{"compound": "Sn5Ge2Si5", "space_group": "P3m1, trigonal", "method": "DFT-PBEsol", "density of states within about 0.4 eV of the Fermi energy [states/eV per atom]": 0.171}
{"compound": "spinel Y2CdS4", "space_group": "Fd-3m", "method": "DFT (r2SCAN)", "cell parameter a [Å]": 11.25, "crystal density [g/cm^3]": 3.905, "average nearest-neighbor distance [Å]": 2.617, "minimum first-shell distance around Cd [Å]": 2.569, "distance from cadmium to the furthest atom in its first coordination sphere [Å]": 2.569, "measured": "a = 11.216 Å (experimental value from ICSD), density 3.94 g/cm³ (spinel, X-ray density)"}
{"compound": "La2ScAlO6", "space_group": "P4/mmm", "method": "DFT-PBE", "hole effective mass (harmonic mean over directions) [m_e]": 0.769}
{"compound": "beta-cobalt aluminide", "system": "ε = +4.5% along [111], all other strain components zero", "method": "DFT-PBE", "minimum optical phonon frequency ω_min at the Γ point (imaginary modes negative) [1/cm]": 267.3}
{"compound": "W3Ge2Si4", "space_group": "Cm, monoclinic", "system": "biaxially strained by +2.25% in the (001) plane", "method": "DFT-PBEsol", "density of states within about 0.2 eV of the Fermi energy [states/eV per atom]": 0.173}
{"compound": "Cd3PbS4", "space_group": "R3m, rhombohedral", "method": "DFT-PBE", "remark": "doubtful: it includes the strain energy of another functional's geometry", "formation energy from the elements [eV/atom]": -0.6}
{"compound": "PbSn4SeTe4", "space_group": "I4/mmm", "system": "+1% biaxial strain in the (001) plane", "method": "DFT-PBEsol", "E_strain [meV/atom]": 2.457, "mean in-plane normal stress in the tension-positive convention [GPa]": 1.272}
{"compound": "WMnB8", "space_group": "P2/m", "method": "WC", "net magnetization [Bohr magnetons per atom]": 0.1}
{"compound": "HfSi2O6", "space_group": "C222, orthorhombic", "method": "PBE0", "calculated minimum vertical band gap [eV]": 7.672}
{"compound": "NiIrGeSi", "space_group": "Pmc2_1, orthorhombic", "system": "+3.6% strain applied along the [001] axis", "method": "DFT (LDA)", "density of states within about 0.2 eV of the Fermi energy [states/eV per atom]": 0.390, "uniaxial stress σ (positive in tension) [GPa]": 5.833}
{"compound": "AlIn5N6", "space_group": "P3m1, trigonal", "system": "biaxially strained by +0.75% in the (0001) plane", "method": "PET-MAD-S 1.6 (machine-learned potential)", "volume per atom [Å^3/atom]": 15}
{"compound": "LiHFePO5", "space_group": "P-1, triclinic", "system": "(001)-layered antiferromagnetic order", "method": "DFT-PBE", "crystal density [g/cm^3]": 3.214, "average nearest-neighbor distance [Å]": 1.528, "measured": "LiHFePO5 (tavorite, P-1): density 3.29 g/cm³ (natural mineral, minor Mn)"}
{"compound": "InAg", "space_group": "P4/mmm, tetragonal", "method": "revPBE", "density of states within about 0.2 eV of the Fermi energy [states/eV per atom]": 0.330, "average Fermi velocity [10⁵ m/s]": 12.03}
{"compound": "PtPdSi2", "space_group": "Pmn21", "system": "at 12 GPa", "method": "DFT (r2SCAN)", "cell parameter a [Å]": 3.461, "unit cell dimension b [Å]": 5.492, "unit-cell parameter c [Å]": 5.934, "crystal density [g/cm^3]": 10.53, "average nearest-neighbor distance [Å]": 2.404, "minimum first-shell distance around Pd [Å]": 2.397}
{"compound": "Al6AgCo3Ni2", "space_group": "P-3m1, trigonal", "method": "SCAN", "remark": "doubtful: it includes the strain energy of another functional's geometry", "formation energy from the elements [eV/atom]": -0.5}
{"compound": "rocksalt sodium hydride", "system": "biaxially strained by +1% in the (001) plane", "method": "DFT (LDA)", "remark": "without LO-TO splitting", "highest Γ-point phonon frequency [1/cm]": 584, "measured": "unstrained NaH (Fm-3m): highest zone-centre phonon 500.3 cm⁻¹ (powder, zone-centre TO phonon)"}
{"compound": "CoMnTe2", "space_group": "P-3m1, trigonal", "method": "RPBE", "density of states within about 0.2 eV of the Fermi energy [states/eV per atom]": 0.427, "average Fermi velocity [10⁵ m/s]": 4.913, "spin polarisation near the Fermi level [%]": 45.59, "largest on-site spin moment [μ_B]": 4.243}
{"compound": "HfZrC2O8", "space_group": "I-4m2", "system": "at 3 GPa", "method": "HSE06@PBE", "calculated minimum vertical band gap [eV]": 7.000}
{"compound": "beryllium", "space_group": "P6_3/mmc, hexagonal", "method": "DFT-PBEsol", "cell parameter a [Å]": 2.259, "unit-cell parameter c [Å]": 3.548, "crystal density [g/cm^3]": 1.908, "average nearest-neighbor distance [Å]": 2.202, "measured": "a = 2.29, c = 3.61 Å (α, hcp (A3)), density 1.85 g/cm³ (HCP, 298 K)"}
{"compound": "cubic zirconium mononitride", "system": "-1.6% strain applied along the [110] axis", "method": "DFT-PBEsol", "crystal density [g/cm^3]": 7.458, "average nearest-neighbor distance [Å]": 2.267, "minimum first-shell distance around N [Å]": 2.267, "distance from nitrogen to the furthest atom in its first coordination sphere [Å]": 2.280, "average lateral strain [%]": 0.477, "measured": "unstrained ZrN (fcc, Fm-3m): density 7.35 g/cm³"}
{"compound": "ReMoSe4", "system": "two-dimensional crystal, uniaxial strain of +0.75% parallel to the shortest primitive vector", "method": "DFT-PBE", "vacuum work function [eV]": 4.3}
{"compound": "vacancy-ordered double perovskite PdCs2I6", "system": "fixed Rb2PdI6 cell", "method": "DFT-PBEsol", "calculated energy band gap [eV]": 0.0}
{"compound": "W3TaGeSi7", "space_group": "Cm, monoclinic", "method": "DFT (r2SCAN)", "minimum first-shell distance around Si [Å]": 2.602, "distance from silicon to the furthest atom in its first coordination sphere [Å]": 2.694}
{"compound": "Ga2AlAs2Bi", "space_group": "I-4m2, tetragonal", "method": "PET-MAD-S 1.6 (machine-learned potential)", "bulk modulus B_0 [GPa]": 58}